## CsNaSe (space group P4/nmm, no. 129)
DFT (PBEsol) results
calculated lowest direct band-gap energy E$_{dir}$: 1.511 eV

## Zn$_2$CdS$_3$ (space group I-4m2, no. 119), -1% (001) biaxial strain
DFT (PBE) results
calculated lowest direct band-gap energy E$_{dir}$: 1.530 eV

## AlGaO$_3$ (space group R3c, no. 161), +3% strain along [0001], no Poisson relaxation
DFT-LDA results
calculated lowest direct band-gap energy E$_{dir}$: 3.545 eV
observed: AlGaO3 (alloy, R-3c): band gap 6.45 eV (film, XPS energy-loss onset)

## TiZrSr$_2$O$_6$ (space group Pmm2, no. 25)
HSE06 hybrid DFT results
calculated lowest direct band-gap energy E$_{dir}$: 4.484 eV